Ag2Nb3S6Te (Amm2, orthorhombic)
functional: DFT-LDA
formation energy: -1.07 eV per atom

RuCo3NiSi10 (ruthenium cobalt nickel silicide) (Imm2, orthorhombic)
functional: DFT-LDA
remark: doubtful: it includes the strain energy of another functional's geometry
formation energy: -0.53 eV per atom

KCdWNbO6 (F-43m, cubic)
functional: RPBE
remark: doubtful: it includes the strain energy of another functional's geometry
formation energy: -1.82 eV per atom

Cd2ReC2 (cadmium rhenium carbide) (Imm2, orthorhombic)
functional: DFT (PBE)
remark: doubtful: it includes the strain energy of another functional's geometry
formation energy: 1.05 eV per atom

intermetallic AuCdIn8 (C222, orthorhombic)
functional: DFT (PBEsol)
formation energy: -0.04 eV per atom

NbCrSi (P-62m)
functional: PET-OMat-S (machine-learned potential)
formation energy: -0.50 eV per atom

ordered Hf0.25Ti0.75Si2 (Amm2, orthorhombic)
functional: DFT (PBE)
remark: doubtful: it includes the strain energy of another functional's geometry
formation energy: -0.55 eV per atom

TiTaSiGe (Pmmm, orthorhombic)
functional: WC
formation energy: -0.38 eV per atom

trirutile Ta2VO6, FM ordering
functional: BLYP
remark: doubtful: it includes the strain energy of another functional's geometry
formation energy: -2.77 eV per atom

Cd3S2Se (P-3m1)
functional: PBE+D3(BJ)
formation energy: -0.57 eV per atom

NbReSn2S8 (Pmm2)
functional: DFT-LDA
remark: doubtful: it includes the strain energy of another functional's geometry
formation energy: -0.51 eV per atom

LaTiO3 (lanthanum titanium oxide) (P3m1, trigonal)
functional: revPBE
remark: doubtful: it includes the strain energy of another functional's geometry
formation energy: -2.66 eV per atom

intermetallic Mg7Zr (Fm-3m, cubic)
functional: r2SCAN+rVV10
remark: doubtful: it includes the strain energy of another functional's geometry
formation energy: 0.06 eV per atom

Hf3Si3P8 (C2, monoclinic)
functional: DFT (PBEsol)
formation energy: -0.38 eV per atom

intermetallic TaMo4 (R-3m, rhombohedral)
functional: DFT (PBE)
formation energy: 0.30 eV per atom

ZnCd2Hg3S3Te3 (Cm, monoclinic)
functional: r2SCAN+rVV10
formation energy: -0.39 eV per atom

AuInAs2 (gold indium arsenide) (P4/mmm, tetragonal)
functional: SevenNet-l3i5 (machine-learned potential)
formation energy: 0.23 eV per atom

YScIn2N4 (yttrium scandium indium nitride) (Pmmm, orthorhombic)
functional: DFT (PBEsol)
formation energy: -0.87 eV per atom

Tl3I2Br (P-6m2, hexagonal)
functional: DFT-LDA
formation energy: -0.90 eV per atom

Ta3IrSi4 (Pm)
functional: vdW-DF-cx
remark: doubtful: it includes the strain energy of another functional's geometry
formation energy: -0.36 eV per atom

BaMgF2Cl2 (Cm, monoclinic)
functional: PET-MAD-S 1.6 (machine-learned potential)
formation energy: -3.27 eV per atom

stannite-type Cu2ZnSiSe4
functional: rSCAN
remark: doubtful: it includes the strain energy of another functional's geometry
formation energy: -0.47 eV per atom

Hf4WSi5 (hafnium tungsten silicide) (R-3m, rhombohedral)
functional: DFT (PBE)
remark: doubtful: it includes the strain energy of another functional's geometry
formation energy: -0.34 eV per atom

CoPdZn3 (P4/mmm)
functional: DFT (PBE)
formation energy: -0.21 eV per atom

intermetallic MnFeCo6 (P4/mmm, tetragonal)
functional: DFT-LDA
formation energy: 0.00 eV per atom

MoVS4 (molybdenum vanadium sulfide) (P-3m1, trigonal)
functional: PBE+D3(BJ)
formation energy: -1.01 eV per atom

ordered Hf0.25Zr0.75S2 (P-4m2, tetragonal)
functional: MACE-MPA-0 (machine-learned potential)
formation energy: -1.31 eV per atom

Ta3VB4 (tantalum vanadium boride) (Pm, monoclinic)
functional: LAK
remark: doubtful: it includes the strain energy of another functional's geometry
formation energy: -0.83 eV per atom

Cd2Zn2S3Se (P3m1)
functional: SCAN
formation energy: -0.82 eV per atom

intermetallic Fe3Pt2Ni7 (Pmmm, orthorhombic)
functional: rSCAN
remark: doubtful: it includes the strain energy of another functional's geometry
formation energy: -0.18 eV per atom

intermetallic La2PdNiGa4 (Amm2, orthorhombic)
functional: DFT-LDA
remark: doubtful: it includes the strain energy of another functional's geometry
formation energy: -0.71 eV per atom

wurtzite ZnSe (P63mc)
functional: SevenNet-0 (machine-learned potential)
formation energy: -0.72 eV per atom
lab value: ZnSe (F-43m): formation enthalpy -164 kJ/mol (experimental value from handbooks)